In experiments on La4Ti3O12 (R-3), the band gap is 3.95 eV (powder, diffuse reflectance onset). When La4Ti3O12 (space group P-1, #2) is calculated with r²SCAN, the calculated least direct gap is 3.35 eV.